At the r2SCAN level, neutral Si_{Mn} in Sr2MnSi2O7 melilite (48-atom simulation cell, with respect to the elemental phases) shows a ΔEf of 2.86 eV.
At the PET-OMat-S (machine-learned potential) level, Ga2 Ge1 N2 Si1 Sr4 [Pm, No. 6] shows a bulk modulus B0 of 49 GPa.
According to OFR2, Mo substituting for Fe (site 1 of 4) in MnFe4PdNi4 [P4mm] (25% Mo) has a DOS within ~0.4 eV of EF of 0.766 states/eV per atom, a spin polarisation near the Fermi level of -31.58 %, a total spin moment ms of the cell of 14.17 μ_B and a max. atomic spin moment ms of 3.537 μ_B.
According to r2SCAN, Cd8 Se1 Te7 [R3m, No. 160] has a length of lattice vector a of 4.602 Å and a length of lattice vector c of 90.08 Å.
At the r2SCAN level, the (100) surface plane of Ca2 Ir2 Ni1 [Immm, No. 71] (10.8 Å thick) shows a mean nearest-neighbour distance of 2.654 Å, a slab thickness between the outermost nuclei of 9.033 Å and a minimum nearest-neighbour distance of 2.398 Å.
At the r2SCAN+D3(BJ) level, Au_{In} in Bi2Te3-type indium(III) telluride (doped with 25% gold) shows a length of lattice vector a of 4.234 Å, a length of lattice vector c of 28.19 Å, a mean distance between the dopant and its 6 nearest neighbours of 2.852 Å and a ΔV_atom/V_atom of -5.405 %.
At the r2SCAN level, the (100) surface plane of LaGe (lanthanum monogermanide) [Cmcm, No. 63] (4.5 Å thick) shows a γ_surf of 1.21 J/m².
According to r2SCAN, the (001) surface plane of Au1 Ba2 Se1 [Pmmn, No. 59] (9.4 Å thick) has a work function φ of 2.24 eV.
According to PBEsol, a thin (111)-oriented layer of Ir1 Rh3 (~11 Å thick, outermost Ir replaced by Pt) has a calculated band-gap energy of 0.00 eV.
At the r2SCAN+rVV10 level, the (101) surface of K2MnCl4Br2 [I4/mmm] (17.0 Å film) shows an ionization energy of 6.73 eV.
At the optB88-vdW level, neutral v_{Zr} in Nb1 Te4 Zr1 [P-3m1, No. 164] (calculated in a cell of 24 atoms) shows a DOS within ~0.4 eV of EF of 0.678 states/eV per atom.
According to PBEsol, the (001) surface of VCr2 [I4/mmm] (12.9 Å film) has a γ_surf of 3.85 J/m².
According to r2SCAN, Ag1 Cd2 S4 Tl1 [I-42m, No. 121] has a calculated widest DOS gap near the Fermi level EF of 0.812 eV and a calculated gap between the highest occupied and lowest unoccupied levels of 0.550 eV.
At the PBEsol level, the (110) surface plane of Ni3 Sc2 Y1 [P4/mmm, No. 123] (9.0 Å thick) shows a work function φ of 3.36 eV.
At the MACE-MPA-0 (machine-learned potential) level, the (100) surface plane of C5 Hf1 Nb2 Ta2 [C2/m, No. 12] (10.6 Å thick) shows a γ_surf of 2.33 J/m².
According to optPBE-vdW, a thin (10-10)-oriented layer of As2 Cu1 Zr6 (≈13-Å-thick layer, indices in the ordered crystal's lattice basis) has a work function φ of 3.86 eV.
According to HSE06, Fe_{Mn} in Mn1 Se4 Y2 [I41/amd, No. 141] (1 out of 4) has a total spin moment ms of the cell of 19 μ_B and a max. atomic spin moment ms of 4.520 μ_B.
According to r2SCAN, the (100) surface plane of Mg2 Pd1 [I4/mcm, No. 140] (9.5 Å thick) has a mean nearest-neighbour distance of 2.661 Å, a slab thickness between the outermost nuclei of 8.250 Å and a minimum nearest-neighbour distance of 2.640 Å.
According to r2SCAN+D3(BJ)-ATM, the (100) surface plane of Ca1 Ga4 [I4/mmm, No. 139] (8.6 Å thick) has a work function φ of 4.04 eV.
At the HISS level, F8 Li2 U1 [I4/mmm, No. 139] shows a highest Gamma-point phonon wavenumber of the calculated cell of 631.9 cm-1.
At the r2SCAN level, Au2 Hg1 S1 Si1 Te3 [Cm, No. 8] shows an orientationally averaged effective hole mass (harmonic average) of 0.187 m₀.
At the HSE06 level, a neutral Au vacancy (next to 2 Au and 10 Cu) in Au5Cu7 [C2/m] (36-atom cell, Au-rich) (remark: doubtful: it includes the strain energy of another functional's geometry) shows a ΔEf of 1.33 eV.
According to HSE06, B1 Cu1 S1 Te1 [I212121, No. 24] has a formation energy per atom of -0.15 eV per atom.
At the BEEF-vdW level, Cu2 Ni5 [C2/m, No. 12] shows a net magnetization of 0.33 μB/atom.
At the r2SCAN level, neutral v_{O} (site 1 of 2) in Ba1 Mn2 O5 Sr1 [P4/mmm, No. 123] (calculated in a cell of 36 atoms) (remark: not the ground state) shows a DOS within ~0.4 eV of EF of 0.169 states/eV per atom, a spin polarisation near the Fermi level of 79.48 %, a total spin moment ms of the cell of 32 μ_B and a max. atomic spin moment ms of 3.562 μ_B.
Experimentally, Cl4 Cs2 I2 Pd1 (I4/mmm) has a volume of 33.15 Å³/atom (diffraction). According to HSE06, Cl4 Cs2 I2 Pd1 [I4/mmm, No. 139] has an atomic volume of 34.9 Å³ per atom.
At the r2SCAN+SOC level, neutral v_{Ag} in Ag2 Si4 Y3 [C2/m, No. 12] (27-atom simulation cell, with respect to the elemental phases) (remark: doubtful: it includes the strain energy of another functional's geometry) shows a ΔEf of 0.80 eV.
At the PBEsol level, Co2 Hf1 Sc1 [P4/mmm, No. 123] shows a longitudinal sound velocity vl (polycrystalline) of 4.956 km/s, a polycrystalline transverse sound velocity of 2.698 km/s and an elastic Debye temperature θD of 363.2 K.
According to HSE06, Co_{Ni} in Al4 Ni1 Si2 Y2 [C2/m, No. 12] (1 out of 4) has an energy of substitution of 0.32 eV.
At the HSE06 level, Co2 Pt1 [Pnma, No. 62] (remark: doubtful: the cells may be in different spin or electronic states, so their differences needn't come from the stated change) shows a spin polarisation near the Fermi level of -19.40 % and a max. atomic spin moment ms of 2.235 μ_B.
According to PBEsol, the (100) surface of RuCo4Ni2 [I4mm] (3.8 Å film) has a γ_surf of 2.87 J/m².
According to HSEsol, the (110) surface plane of Ge4 Hf1 Ti1 [C2/m, No. 12] (11.8 Å thick) (remark: doubtful: it includes the strain energy of another functional's geometry) has a γ_surf of 1.40 J/m².